Simulation summary

| formula | space group | measured | theory | result |
|---|---|---|---|---|
| FeGa$_{3}$O$_{6}$ | C2/c | Ga1.5Fe0.5O3 (alloy, C2/m): smallest direct gap = 3.68 eV (film, doped, optical transmission) | HSE06 | calculated least direct gap 3.96 eV |
| MgCd$_{2}$FeSn$_{2}$O$_{8}$ | P222$_{1}$ | - | HSE06 | calculated least direct gap 0.69 eV; density 6.21 g/cm³; energy above competing phases 3 meV/atom |
| Ti3Te7 | P21/m | - | r2SCAN+rVV10 | energy of formation -0.72 eV per atom |
| Al2AsP | I-42d | - | r2SCAN | energy of formation -0.68 eV per atom |